First-principles data

Task: estimate the DFT-r2SCAN result for the (010) surface of KNbO3 [Amm2] (ending in half a plane of O over KNbO).
Answer: calculated E_g,surf 2.30 eV

Q: What does DFT-r2SCAN give for the (0 0 1) face of MnCu2AgSe4 [I-42m] (outermost layer a half-occupied layer of Cu, subsurface 2 Se)?
A: The work function Φ is 5.77 eV.

Q: What does r2SCAN+rVV10 give for CrAsTe4 [P2/m]?
A: The magnitude of the Cr spin magnetic moment with spin-orbit coupling is 2.98 μ_B and the magnitude of the Te spin magnetic moment with spin-orbit coupling is 0.13 μ_B.

Task: estimate the r2SCAN with HSE06 band edges result for Zr on the Nd site in NdSO5H [P2_1/c] (in the growth that favours it most).
Answer: ΔH_f (E_F = E_VBM + E_g/2) 1.85 eV

Q: What does DFT-r2SCAN give for the (1 1 1) face of A15 W (outermost layer a half-occupied layer of W, subsurface 3 W)?
A: The surface energy σ is 3.94 J m⁻².
Experiment gives W (Im-3m) a mean surface energy of 2.9 J/m² (crystal-vapor).

Task: estimate the DFT-r2SCAN result for the (101) surface of TaVO5 [Pnma] (ending in O over 2 O and V).
Answer: change in distance of the outermost O atoms from the slab midplane on relaxation 0.10 Å

Q: What does r2SCAN with HSE06 band edges give for Sm on the Sr site in tetragonal perovskite ZrSrO3 (in the growth that favours it most) (remark: The perfect crystal gains by a distortion that a defect or a carrier set off in another calculation, so it is probably unstable at 0 K, and these numbers are for the undistorted form)?
A: The ΔH_f (E_F = E_VBM + E_g/2) is -1.66 eV.

Q: What does DFT-r2SCAN give for the N–N complex (N_O–N_O) in hexagonal La2O3 [P-3m1] (remark: the host may rearrange around N_O–N_O(+8); N_O–N_O(+8) may not be converged; N_O–N_O(+4) may not be converged; a level of N_O–N_O may be missing)?
A: The (8+/4+) CTL above the VBM is -0.43 eV.

Q: What does r2SCAN with HSE06 band edges give for Zn vacancy in ZnSiAsP [I212121] (remark: further charges may be stable)?
A: The ZPL position for electron capture by a center of charge +2 is 1.34 eV, the reorganisation energy λ for electron capture by a centre of charge +2 is 0.20 eV, the mean phonon energy ħω for electron capture at q = +2 is 31 meV, the lower bound on the Huang–Rhys factor S for electron capture in charge state +2 is 6.5, the classical barrier height E_b for radiationless electron capture at defect charge +2 is 1.61 eV and the free-to-bound emission peak (radiative electron capture, initial q = +2) is 1.14 eV.

Q: What does r2SCAN+rVV10 give for PdVSe4 [C2/m]?
A: The calculated monolayer bandgap E_g is 0.00 eV.

Q: What does DFT-r2SCAN give for rock-salt HoS?
A: The cell volume per atom is 20.5 Å³ per atom.
Measurements on HoS (Fm-3m) find a volume of 20.40 Å³/atom (diffraction).

Task: estimate the DD-RSH-CAM result for an Ag-on-Ba antisite in AgBaAs [P6_3/mmc].
Answer: (0/-) CTL above the VBM 0.00 eV and (0/-) CTL below the CBM 0.70 eV

Q: What does DFT-r2SCAN give for the (10-10) face of AlSc2 [P6_3/mmc] (outermost layer ScAl, subsurface 2 Sc)?
A: The sphere-integrated magnetisation of the outermost scandium atoms is 0.00 μ_B.

Q: What does DFT-r2SCAN give for the S–Ca complex (S_O–Ca_Hf) in m-HfO2 (remark: the host may rearrange around Ca_Hf–S_O(+6); Ca_Hf–S_O(+6) may not be converged; Ca_Hf–S_O(+4) may not be converged)?
A: The (6+/4+) CTL above the VBM is -0.40 eV.

Q: What does DFT-r2SCAN give for dilute-limit Ba incorporation in V3CP [Cmcm] (remark: it replaces P)?
A: The solution energy at the solubility limit is 6.60 eV and the volume change is 19.3 Å³ per solute atom.

Q: What does r2SCAN+rVV10 give for the (110) surface of Cu2Ga2Te3Se [C2] (ending in Te over Ga, from the bulk band edges)?
A: The E_vac − E_CBM is 4.13 eV.

Task: estimate the DFT-HSE06 result for a F-site vacancy in tetragonal LaOF (remark: further charges may be stable).
Answer: (+/0) CTL above the VBM 4.43 eV, (+/0) CTL below the CBM 1.94 eV, (0/-) CTL above the VBM 5.35 eV and (0/-) CTL below the CBM 1.02 eV

Task: estimate the DFT-r2SCAN result for the (0 0 1) face of Nb2Si [Pnma] (outermost layer Nb, subsurface Si).
Answer: tensile surface stress τ averaged over in-plane directions 0.5 N/m

Q: What does DFT-HSE06 give for AlS2H [Cmc2_1]?
A: The calculated monolayer bandgap E_g is 2.90 eV.

Q: What does DFT-r2SCAN give for the (112) surface of SrAuZn3 [I4mm] (ending in Zn over SrZn2)?
A: The work function Φ is 3.42 eV.

Task: estimate the DFT-r2SCAN result for the (100) surface of Gd4Al4O11 [Pm] (ending in 2 O over O, Gd2Al2, O, 2 O, 2 O and O, from the bulk band edges).
Answer: ionization energy 3.46 eV

Q: What does r2SCAN+rVV10 give for HgMg3Br8 [R-3m]?
A: The electron affinity of an isolated layer is 4.70 eV, the geometric thickness of one layer (without vdW radii) is 3.08 Å, the relaxation strain of the exfoliated layer is 0.0 %, the interlayer distance in the bulk crystal is 6.29 Å and the shortest interlayer contact is 3.87 Å.

Q: What does r2SCAN with HSE06 band edges give for interstitial Al in Lu3Al5O12 [Ia-3d] (in the growth that favours it most) (remark: further charges may be stable)?
A: The ΔH_f (E_F = E_VBM + E_g/2) is 2.00 eV.

Task: estimate the DFT-r2SCAN result for the (0 0 1) face of brannerite-type V2MgO6 [C2/m] (outermost layer O, subsurface V).
Answer: change in distance of the outermost O atoms from the slab midplane on relaxation 0.09 Å